Computed values

According to PBEsol, ordered Sr0.5Ca0.5CuAs (P-3m1, #164) (remark: doubtful: the gap is so narrow that the bands may be crossed or inverted) has a calculated smallest direct gap of 0.579 eV. At the TASK level, ordered BeGeP1.5Sb0.5 (C2, #5) (constrained to the Be2Ge2P3As lattice) shows a calculated smallest direct gap of 1.177 eV. At the PBEsol level, Au2AsPO8 (P-4, #81) shows a calculated smallest direct gap of 1.957 eV. According to PBEsol, KAuS2O8 (P-1) has a calculated smallest direct gap of 2.034 eV. According to PBEsol+D3, ordered AlTe0.5Se0.5 (P-6m2, #187) (constrained to the Ga2TeSe lattice) has a calculated smallest direct gap of 0.898 eV. At the r2SCAN level, beta-quartz germanium dioxide shows a calculated smallest direct gap of 4.104 eV. Experimentally, GeO2 (rutile, P42/mnm) has a band gap of 4.68 eV (10 K, optical absorption). At the DSH level, sodium trichloride (NaCl3) (R-3m, #166) (uniaxial strain ε = -0.5% along [1-100]) shows a calculated smallest direct gap of 5.537 eV. At the evGW0@PBEsol level, ordered CaHf0.5Ti0.5O3 (I4/m, #87) shows a calculated smallest direct gap of 5.374 eV. At the PBEsol level, Mg5ZnSe3Te3 (P3m1) (+1.5% biaxial strain in the (11-20) plane) shows a calculated smallest direct gap of 1.434 eV. According to DD-RSH-CAM, SnMg3Si2O8 (C2/m, #12) (under biaxial strain of -1% in the (100) plane) has a calculated smallest direct gap of 4.649 eV. At the HSE06+D3 level, ordered Zr0.5Ti0.5S2 (P2/m, #10) (under biaxial strain of +3% in the (100) plane) shows a calculated smallest direct gap of 1.421 eV, an energy relative to the unstrained cell of 18.09 meV/atom and a mean in-plane stress, positive in tension of 4.581 GPa. According to GW (G₀W₀@r²SCAN), Ti2ZrBa3O9 (Amm2, #38) has a calculated smallest direct gap of 3.717 eV. At the HSE06 level, Bi6O8S (R-3, #148) shows a calculated smallest direct gap of 3.181 eV and a median energy of the optical transitions of 6.070 eV. At the CAM-B3LYP level, Ag4Ge2S4TeSe (Cm) (+2% biaxial strain in the (001) plane) shows a calculated smallest direct gap of 4.118 eV. According to r²SCAN0, AlIn2N3 (P3m1, #156) has a calculated smallest direct gap of 2.339 eV. According to MS0, Zn6S3Se2Te (R3m) (+4.5% shear strain between [0001] and [1-100]) has a calculated smallest direct gap of 0.614 eV.